Simulation summary

crystal  space group  system  functional  remark  result  measured
L12 Fe$_3$Pt  -  -  DFT (PBE)  -  ρ 11.55 g/cm³; average nearest-neighbour interatomic distance 2.642 Å; unit-cell parameter a 3.736 Å; mean distance between the iron site and the 12 closest atoms 2.642 Å  a = 3.727 Å (Cu3Au type (L1_2))
HfWMo2N4  P2/m  -  PET-OMat-S (machine-learned potential)  -  VRH shear modulus G 191.9 GPa; E$_{Hill}$ 479.0 GPa; ν$_{VRH}$ 0.248; polycrystalline P-wave velocity 6.901 km/s; shear sound speed (polycrystalline) 3.994 km/s; Debye temperature (elastic) 602.2 K  -
HfZrSnGeO8  Pm  -1.5% uniaxial strain along [001], other dimensions held  HSE06@PBE  -  calculated lowest direct bandgap 4.010 eV  -
VHfS4  C2/m  -  HSE06 hybrid DFT  -  total magnetic moment per atom 0.17 μB per atom  -
MoW3S8  R3m  -2.25% biaxial strain in the (0001) plane, other dimensions held  DFT-LDA  -  E$_{strained}$ − E$_{unstrained}$ 18.41 meV/atom; average in-plane normal stress (+ tensile, − compressive) -8.178 GPa  -
ordered Nb$_{0.8}$Ta$_{0.2}$N  P-6m2  -  DFT (PBEsol)  -  D(E) averaged from about 0.2 eV below to about 0.2 eV above E$_F$ 0.100 states/eV per atom  -
PdPt$_3$S$_3$Te  Pm  -  MACE-MPA-0 (machine-learned potential)  -  lowest optical-branch frequency at the BZ center (negative for an imaginary mode) 40.50 cm-1  -
ordered WSe$_{1.75}$S$_{0.25}$  Cm  +1.5% shear strain between [001] and [010]  GFN1-xTB (tight binding)  -  calculated band-gap energy 1.57 eV  -
Cs2ClBr  P4/mmm  +3% biaxial strain in the (001) plane, other dimensions held  HSE06 hybrid DFT  -  calculated band-gap energy 5.75 eV  -
TiMn2Bi  I4/mcm  -  DFT (PBE)  -  unit-cell parameter a 10.43 Å; c 5.394 Å  -
tetragonal perovskite potassium metaniobate  -  -  GW (G0W0 from LDA)  -  calculated band-gap energy 2.89 eV  -
CoNiSn$_2$  P-3m1  -  MACE-MPA-0 (machine-learned potential)  -  VRH shear modulus G 40.42 GPa; E$_{Hill}$ 108.3 GPa; elastic constant C$_{11}$ 156.3 GPa; elastic constant C$_{12}$ 105.0 GPa; elastic constant C$_{13}$ 90.49 GPa; elastic constant C$_{33}$ 138.0 GPa  -
Mg$_2$N$_2$Sr  P4mm  -  DFT (PBEsol)  -  elastic constant C$_{33}$ 147.0 GPa; elastic constant C$_{44}$ 6.92 GPa; ν$_{VRH}$ 0.326  -
hawleyite (cadmium monosulfide)  -  -  DFT (PBEsol)  -  volume 24.8 Å3/atom  volume 24.81 Å³/atom (diffraction)
LiZnNbO4  P4122  -0.5% biaxial strain in the (100) plane  DFT (PBEsol)  -  volume 10.9 Å3/atom  unstrained LiZnNbO4 (P4122): volume 11.07 Å³/atom (293 K, diffraction)
Sc5InN6  C2/m  -  RPBE  doubtful: it includes the strain energy of another functional's geometry  heat of formation -1.55 eV per atom  -
Cu5FBr4  I4/mmm  at 6 GPa  WC  -  volume 16.9 Å3/atom  -
In4AlGa3N7As  Pm  -  PET-MAD-S 1.6 (machine-learned potential)  -  heat of formation -0.38 eV per atom  -
GeN$_4$Si$_2$  Pm  +3% biaxial strain in the (001) plane  DFT (PBE)  doubtful  E$_{strained}$ − E$_{unstrained}$ 24.63 meV/atom  -
CaFe$_4$O$_8$Zn  R3m  -  rSCAN  -  largest local magnetic moment (spin contribution) 4.020 μB  -
Mo$_3$S$_4$Se$_4$Sn  Pmm2  -2.25% biaxial strain in the (010) plane  PBE+D3(BJ)  -  average in-plane normal stress (+ tensile, − compressive) -3.585 GPa  -
AsHLi$_4$  I4$_1$/a  -  DFT-LDA  -  electron effective mass 0.30 m_e  -
SbSiSr  R3  at 1 GPa  DFT (PBEsol)  -  D(E) averaged from about 0.4 eV below to about 0.4 eV above E$_F$ 0.440 states/eV per atom  -
CdLa$_2$Pb  Amm2  -  PET-OMAD-S (machine-learned potential)  -  heat of formation -0.44 eV per atom  -
AuGaS$_2$  P3m1  -  PBE+D3(BJ)  -  volume 21.3 Å3/atom  -
Mn<sub>3</sub>SnC  Pm-3m  -  DFT (PBE)  -  D(E) averaged from about 0.2 eV below to about 0.2 eV above E$_F$ 0.742 states/eV per atom; spin polarization near E$_F$ -38.73 %; largest local magnetic moment (spin contribution) 1.020 μB  ordered moment 2.5 μB (cubic antiperovskite, for Mn, 6 K, neutron powder diffraction)
CGe$_4$Si$_5$  Imm2  +1.5% biaxial strain in the (001) plane, other dimensions held  GFN1-xTB (tight binding)  -  E$_{strained}$ − E$_{unstrained}$ 5.346 meV/atom; average in-plane normal stress (+ tensile, − compressive) 2.705 GPa  -
CdS$_2$Sn  P4/mmm  -  DFT (PBE)  -  volume 23.1 Å3/atom  -
TaReS2Se2  P3m1  -  DFT-LDA  -  D(E) averaged from about 0.2 eV below to about 0.2 eV above E$_F$ 0.713 states/eV per atom  -
ordered Sn$_{0.5}$Si$_{0.5}$O$_2$  C2  +0.75% uniaxial strain along [010]  DFT (PBEsol)  -  volume 18.2 Å3/atom  -
nickel disilicide (NiSi$_2$)  Fm-3m  -  DFT (PBE)  -  volume 13.5 Å3/atom  volume 13.17 Å³/atom (diffraction)
4H-carborundum  P6$_3$mc  -0.5% uniaxial strain along [0001]  Vashishta (force field)  -  volume 10.3 Å3/atom  unstrained SiC (R3m): volume 10.36 Å³/atom (diffraction)